EAM (force field) gives Ti5Co6Ni (space group Immm) (remark: doubtful: it relaxed to a cell whose proportions differ from the given one's by over 8%) a volume of 13.7 Å3/atom.

rev-vdW-DF2 gives MoSeTe (space group P6₃mc, no. 186) a volume of 22.8 Å3/atom.

DFT-HSE06 predicts that YScPt₂Ag₂ (space group Pm, no. 6) has a volume of 19.4 Å3/atom.

DFT-PBEsol gives MnCrAl₂B₂ (space group C2/m, no. 12) a volume of 11.1 Å3/atom.

PET-OMat-S+D3(BJ) (machine-learned potential) gives ZnIn₂Se₄ (space group P3m1, no. 156) a volume of 26.2 Å3/atom. When ZnIn2Se4 (I-4) is measured, the volume is 26.60 Å³/atom (diffraction).

DFT (LDA) gives CsK₂CdF₅ (space group Immm, no. 71) a volume of 17.6 Å3/atom.

PET-OMat-S (machine-learned potential) predicts that ordered Sn₁.₅Si₃.₅C (space group Cm, no. 8) has a volume of 18.8 Å3/atom.

PET-MAD-S 1.6 (machine-learned potential) predicts that Y₂Ga₆As₇N (space group Amm2, no. 38) has a volume of 21.9 Å3/atom.

DFT-PBEsol predicts that ordered MnAl₂.₅Ga₀.₅ (space group Cmmm, no. 65) has a volume of 13.7 Å3/atom.

MACE-MPA-0 (machine-learned potential) predicts that AuAl (space group P63/mcm) has a volume of 19.2 Å3/atom.

DFT-r2SCAN predicts that monoclinic V₆C₅ (space group C2/m, no. 12) has a volume of 9.7 Å3/atom. When V6C5 (P3112) is measured, the volume is 9.79 Å³/atom (diffraction).

DFT-PBEsol predicts that Hf₃C (space group P6₃22, no. 182) has a volume of 17.7 Å3/atom.

DFT (LDA) gives HfInSe₂ (space group R3m, no. 160) a volume of 23.7 Å3/atom.

Stillinger-Weber (force field) gives ordered Cd₀.₄Zn₀.₆Te₀.₃S₀.₁Se₀.₆ (space group Pm, no. 6) a volume of 26.0 Å3/atom.

DFT-PBEsol predicts that Sc₃Mo₄ (space group I4/mmm, no. 139) has a volume of 18.1 Å3/atom.

DFT-HSE06 predicts that Ga₂S₂Se (space group I4₁md, no. 109) has a volume of 25.2 Å3/atom.

SCAN+rVV10 predicts that PbCd₃SSe₃ (space group Pmm2, no. 25) has a volume of 29.8 Å3/atom.

DFT-r2SCAN predicts that CdHg3S4 (space group Pm-3m) has a volume of 21.0 Å3/atom.

DFT-r2SCAN gives ScAlN2 (space group Pmc21) (remark: doubtful: it relaxed to a cell whose proportions differ from the given one's by over 8%) a volume of 12.2 Å3/atom.

DFT-r2SCAN predicts that Ta5Nb2Co6 (space group R-3m) has a volume of 14.1 Å3/atom.

WC predicts that Mo2Mn3Co (space group R-3m) has a volume of 11.9 Å3/atom.

DFT-PBEsol gives TaTe2Se2 (space group Pma2) a volume of 25.4 Å3/atom.

SCAN+rVV10 gives Hf₂TiGe₂ (space group P4/mbm, no. 127) a volume of 17.4 Å3/atom.

DFT-r2SCAN predicts that Rb₂AcOsO₆ (space group Fm-3m, no. 225) has a volume of 16.5 Å3/atom.